First-principles data

With PET-OMat-S (machine-learned potential), we obtain for Sc3Ir2Sn intermetallic (space group P4/mmm) a volume per atom of 19 Å³ per atom.
With GGA-PBEsol, we obtain for Hf2C (space group Fd-3m) a volume per atom of 16 Å³ per atom.
With GGA-PBEsol, we obtain for Ba4Cu2O4IClBr2 (space group Amm2) (remark: doubtful: it relaxed to a cell whose proportions differ from the given one's by over 8%) a volume per atom of 23 Å³ per atom.
Calculations on NbCl3Br (space group C2/m) with r²SCAN+D3(BJ) yield a volume per atom of 26 Å³ per atom.
Calculations on WRu4Al3 intermetallic (space group I4/mmm) with GGA-PBEsol yield a volume per atom of 14 Å³ per atom.
Calculations on Ta2NbW13 intermetallic (space group Amm2) with r²SCAN yield a volume per atom of 16 Å³ per atom.
Calculations on V3WCr intermetallic (space group C2/m) with PET-OMat-S (machine-learned potential) yield a volume per atom of 14 Å³ per atom.
Calculations on TaW2Ga4 intermetallic (space group C2/m) with PET-OMAD-S (machine-learned potential) yield a volume per atom of 15 Å³ per atom.
With GGA-PBEsol, we obtain for HfZrSi2 (space group P4/mmm) a volume per atom of 19 Å³ per atom.
Calculations on the tin platinum selenide Sn2PtSe6 (space group R-3) with r²SCAN+rVV10 yield a volume per atom of 25 Å³ per atom.
Calculations on Rb2Al3 intermetallic (space group I4/mmm) with HSE yield a volume per atom of 33 Å³ per atom.
Calculations on FeCo4Pd2Pt3 intermetallic (space group Pmm2) with EAM (force field) yield a volume per atom of 13 Å³ per atom.
Calculations on helvine (Be3Mn4Si3O12S) with HSE (remark: not the ground state) yield a volume per atom of 12 Å³ per atom. Experimentally, it has a volume of 12.14 Å³/atom (diffraction).
Calculations on the barium copper antimonide Ba3Cu4Sb4 (space group C2/m) with r²SCAN yield a volume per atom of 27 Å³ per atom.
With r²SCAN, we obtain for HgAsP (space group R3m) a volume per atom of 26 Å³ per atom.
Calculations on BaIn4Ge2 (space group P42/mnm) with GGA-PBEsol yield a volume per atom of 26 Å³ per atom.
Calculations on WReSSe3 (space group Pmn21) with r²SCAN+rVV10+SOC yield a volume per atom of 20 Å³ per atom.
Calculations on the gadolinium thallium telluride GdTlTe2 (space group R-3m) with mBEEF yield a volume per atom of 36 Å³ per atom.
With r²SCAN, we obtain for La4N2O (space group R-3m) a volume per atom of 21 Å³ per atom.
Calculations on AgIn2AsTe2 (space group I-4m2) with BEEF-vdW yield a volume per atom of 34 Å³ per atom.
Calculations on Ba2NiPtGe6 (space group Amm2) with r²SCAN yield a volume per atom of 21 Å³ per atom.
With r²SCAN, we obtain for the barium copper nickel phosphide Ba2CuNi3P8 (space group P-4m2) a volume per atom of 18 Å³ per atom.
Calculations on In2Sb4Te9 (space group Cm) with MACE-MPA-0+D3(BJ) (machine-learned potential) yield a volume per atom of 31 Å³ per atom.
Calculations on the lanthanum palladium zinc silicide LaPdZn2Si (space group Imm2) with r²SCAN+SOC yield a volume per atom of 19 Å³ per atom.
Calculations on IrRhCo2 intermetallic (space group I-4m2) with r²SCAN yield a volume per atom of 13 Å³ per atom.
Calculations on the nickel vanadium selenide NiV2Se4 (space group C2/m) with GGA-PBEsol yield a volume per atom of 16 Å³ per atom. In the lab, it shows a volume of 17.41 Å³/atom (diffraction).
With PET-OMAD-S (machine-learned potential), we obtain for the cadmium mercury zinc selenide CdHgZn3Se5 (space group Cm) a volume per atom of 25 Å³ per atom.
With HSE, we obtain for BaZrF6 (space group Cmme) a volume per atom of 15 Å³ per atom. When it is measured, the volume is 15.02 Å³/atom (293 K, diffraction).
Calculations on FrAuSe (space group Cmcm) with HSE yield a volume per atom of 40 Å³ per atom.
Calculations on Zn4HgSeTe4 (space group P1) with PET-OMat-S+D3(BJ) (machine-learned potential) yield a volume per atom of 28 Å³ per atom.
With vdW-DF, we obtain for MoBr2Cl2 (space group C2/m) a volume per atom of 28 Å³ per atom.
With r²SCAN+D3(BJ), we obtain for ordered GaSe0.5S0.5 (space group Imm2) a volume per atom of 23 Å³ per atom.